Mg2ScSn (P4/mmm, No. 123) by DFT-r2SCAN -> a-axis lattice constant 4.356 Å, lattice parameter c 4.568 Å, D_calc 4.066 g/cc, avg. NN distance rNN 3.080 Å, shortest Sc nearest-neighbour distance 3.080 Å, d_max from Sc to its first coordination shell 3.156 Å
NiO8Re2 (P-3m1, No. 164), +3% biaxial strain in the (0001) plane by r2SCAN+rVV10 (remark: doubtful) -> lattice parameter c 5.536 Å, D_calc 5.733 g/cc, strain perpendicular to the (0001) plane -7.433 %; vs experiment: unstrained NiO8Re2 (P-3m1): c = 6.141 Å (single crystal, 295 K, single-crystal X-ray diffraction)
ZnO (P63mc) by r2SCAN0 -> cell volume per atom 11.6 Å³ per atom
Hf2NiSn3 (R-3m) by PET-OMat-S (machine-learned potential) -> G_Hill 36.80 GPa, polycrystalline Young's modulus (Hill) 98.17 GPa, C11 131.2 GPa, C12 78.15 GPa, C13 62.29 GPa, C33 238.3 GPa
zinc-blende InP, -2% biaxial strain in the (110) plane by LDA+SOC -> energy difference ΔE with respect to the unstrained lattice 8.474 meV atom⁻¹, average of the two in-plane principal stresses (tension taken as positive) -2.773 GPa
AlH2Na (Cmcm, No. 63) by LAK (remark: doubtful: it includes the strain energy of another functional's geometry) -> formation energy per atom -0.18 eV atom⁻¹
Pb3Se2Te4Zn3 (P1, No. 1) by DFT (LDA) (remark: doubtful: it includes the strain energy of another functional's geometry) -> ΔE_mix vs. R3m PbZnSe2 and R3m PbZnTe2 3.970 meV atom⁻¹
OTa (R-3m, No. 166) by TPSS -> cell volume per atom 11.1 Å³ per atom; vs experiment: OTa (Fm-3m): volume 10.81 Å³/atom (diffraction)